{"compound": "Al₂CuRh", "space_group": "P4/mmm", "system": "at the lattice parameters of NiCuAl₂", "method": "PBEsol", "remark": "without LO-TO splitting", "maximum zone-center phonon frequency (no LO-TO splitting) [cm^-1]": 412}
{"compound": "ordered Hf₀.₂₅Zr₀.₇₅O₂", "space_group": "Pm-3m", "method": "r2SCAN+D3(BJ)", "formation enthalpy [eV per atom]": -3.75}
{"compound": "AlInScN₃", "space_group": "P3m1", "method": "LDA", "remark": "doubtful", "orientationally averaged effective hole mass (harmonic average) [mₑ]": 0.702}
{"compound": "ordered NiGe₀.₄Si₀.₆", "space_group": "C2/m", "method": "PBEsol", "remark": "without LO-TO splitting", "maximum zone-center phonon frequency (no LO-TO splitting) [cm^-1]": 385}
{"compound": "K2AgSb", "space_group": "Cmcm", "method": "PBE", "softest optical mode frequency at q = 0 (negative if unstable) [cm^-1]": 53.56}
{"compound": "ordered Hf₀.₂₅Ti₀.₇₅Si₀.₅Ge₀.₅", "space_group": "Pm", "method": "PBE", "V/N [A^3/atom]": 16.2}
{"compound": "alpha-quartz-type ferric phosphate", "space_group": "P3₁21", "measured": "FePO4 (Pnma): ordered moment = 4.15 μB (for Fe, at 2 K, by neutron diffraction, on a powder)", "method": "PBE0", "remark": "not the ground state", "highest spin magnetic moment among all atomic sites [μB]": 4.205}
{"compound": "ordered Mg₀.₂₅Cd₀.₂₅Zn₀.₅O", "space_group": "C2", "system": "Amm2 ordering", "method": "r2SCAN", "a [Å]": 7.856, "cell parameter along the b axis [Å]": 8.271, "cell length c [Å]": 3.321, "crystallographic density D_x [g/cm3]": 5.101, "average nearest-neighbor distance [Å]": 1.990}
{"compound": "ordered SrHf₀.₅Ti₀.₅O₃", "space_group": "Amm2", "system": "input structure: Amm2 (No. 38)", "method": "LDA", "remark": "doubtful: it includes the strain energy of another functional's geometry", "formation enthalpy [eV per atom]": -3.58}
{"compound": "Ga2InN3", "space_group": "P-3m1", "method": "PET-OMat-S (machine-learned potential)", "V/N [A^3/atom]": 10.9}
{"compound": "rock-salt titanium nitride", "measured": "volume = 9.51 Å³/atom (diffraction)", "method": "optB86b-vdW", "V/N [A^3/atom]": 9.5}
{"compound": "TiSnSe₄", "space_group": "P-3m1", "method": "PBE+D3(BJ)", "softest optical mode frequency at q = 0 (negative if unstable) [cm^-1]": 24.99}